Simulation summary

compound	symmetry	theory	result	experiment
gallium aluminum oxide (GaAlO<sub>3</sub>)	R3c, No. 161	evGW0 from r2SCAN	least direct gap by evGW0 7.28 eV	GaAlO3 (alloy, R-3c): band gap 6.45 eV (film, XPS energy-loss onset)
Cs<sub>2</sub>Te (cesium telluride)	Pnma, No. 62	HSEsol	formation energy -1.15 eV per atom	formation enthalpy -363 kJ/mol, or -1.254 eV per atom (at 298.15 K, by solution calorimetry)